* Au in Fm-3m, neutral N interstitial, 27-atom cell, from the pure elements: WC (remark: doubtful: it includes the strain energy of another functional's geometry) E_form 3.46 eV
* ZrSSe, sheet: DFT-PBEsol (remark: doubtful) IP 5.75 eV
* LiPtGa2 in Fm-3m, Zn substituting for Ga, 1 in 16: DFT-PBEsol average DOS within approximately ±0.4 eV of the Fermi level 0.232 states/eV per atom
* Ge3 Li1 Sr2 in Pnnm, (0 1 0)-oriented surface, 17.6 Å slab: DFT (r2SCAN) theoretical electronic band gap 0.00 eV
* Nb2CSn MAX phase, B atom occupying a C lattice site (B(C)), sublattice concentration 1/8: MACE-MPA-0 (machine-learned potential) energy of substitution -0.03 eV
* ordered Si0.5Ge2.5N4 in Pm: HSE06@PBE theoretical widest DOS gap near the Fermi level E_F 4.051 eV, theoretical electronic gap between occupied and empty levels 4.051 eV
* ordered ScTa0.5Nb0.5O4 in P2: DFT-PBE volume per atom 11.9 A^3/atom
* Hf3 S6 Se2 Sn1 in C2/m: PBE+D3(BJ) bulk modulus K 37 GPa
* ordered ZnS0.5Se0.5 in P3m1, (11-20)-oriented surface, 5.8 Å slab: DFT (LDA) E_surf 0.58 J/m²
* Hf4Co7Ge6 in Im-3m, neutral Hf vacancy, 34-atom cell: DFT-PBEsol average outward displacement of the defect's nearest neighbors -0.069 Å, maximum host-atom displacement 0.160 Å
* Nb3Se5S in Cm: PBE+D3(BJ) heat of formation -0.91 eV per atom
* ordered Mg0.25Zn0.75S0.75Se0.25 in Cm, (0 1 0)-oriented surface, 3.9 Å slab: TPSS theoretical electronic band gap 3.39 eV
* O3 Sr1 Ti1 in P4mm: DFT-PBE orientationally averaged electronic relative permittivity ε_r,∞ 5.998, directionally averaged long-wavelength refractive index 2.449 [experiment: O3 Sr1 Ti1 (Pm-3m): refractive index = 2.49 (average index); O3 Sr1 Ti1 (cubic perovskite, Pm-3m): electronic permittivity = 5.1 (single crystal, ellipsometry)]
* Ga5 In1 Se1 Te5 in Cm, 2D sheet, thickness of 2 layers: DFT (LDA) (remark: doubtful) EA 4.33 eV
* cubic ZnTe, (1 1 0)-oriented surface, 8.7 Å slab: DFT-PBE average distance from each atom to its closest neighbor 2.627 Å, geometric slab thickness excluding atomic radii 6.981 Å, shortest nearest-neighbor distance 2.619 Å
* Ge3Si in P63mc, (10-10) surface, 3.4 Å film, hydrogen-capped: DFT-PBEsol theoretical direct band gap 1.625 eV